First-principles data

## TlFe(BO₃)₂ [R3̄, no. 148]
DFT-r2SCAN results
largest atomic moment: 3.98 μB
magnetisation: 0.00 T
lead of parallel spins over the best other order: -23 meV per magnetic atom

## KTi12Se16 [P-1]
DFT-r2SCAN results
largest atomic moment: 0.70 μB
magnetisation: 0.00 T
size of the spin polarisation at Fermi level: 0.00 %

## LiTm₃In₄ [P4/mmm, no. 123]
DFT-r2SCAN results
remark: 4f moments left out; the magnetic order is undecided
largest atomic moment: 0.18 μB
magnetisation: 0.02 T
size of the spin polarisation at Fermi level: 18 %

## CaFe2O4-type BaGd₂O₄
DFT-HSE06 results
largest atomic moment: 6.87 μB
magnetisation: 0.00 T
lead of parallel spins over the best other order: -2 meV per magnetic atom

## W₅Mn₄Ru [P4/mmm, no. 123]
DFT-r2SCAN results
remark: the magnetic order is undecided
largest atomic moment: 2.71 μB
magnetisation: 0.00 T
size of the spin polarisation at Fermi level: 0.00 %
lead of parallel spins over the best other order: -3 meV per magnetic atom

## CrTeCl [Pmmn, no. 59]
r2SCAN+rVV10 results
remark: the magnetic order is undecided
largest atomic moment: 2.99 μB
magnetisation: 0.50 T
size of the spin polarisation at Fermi level: 68 %
lead of parallel spins over the best other order: 1 meV per magnetic atom

## Fe₃InSn₂ [P6/mmm, no. 191]
r2SCAN+rVV10 results
largest atomic moment: 2.50 μB
magnetisation: 0.00 T
size of the spin polarisation at Fermi level: 0.00 %
lead of parallel spins over the best other order: -18 meV per magnetic atom

## Pr5Co19B6 [P6/mmm]
DFT-r2SCAN results
remark: 4f moments left out; the magnetic order is undecided
largest atomic moment: 1.94 μB
magnetisation: 0.58 T
size of the spin polarisation at Fermi level: 45 %
measured: saturation moment per atom 0.79 μB (saturation magnetization)